Calculated properties

When petzite Ag3AuTe2 is calculated with HSE, the computed Eg (direct) is 0.59 eV. Experiment gives it a band gap of 0.58 eV (cubic petzite, powder, 300 K, UV-Vis-NIR diffuse reflectance).
When MgSe (No. 93) is calculated with r²SCAN, the rigidity modulus is 15 GPa and the Young's modulus of elasticity is 37 GPa.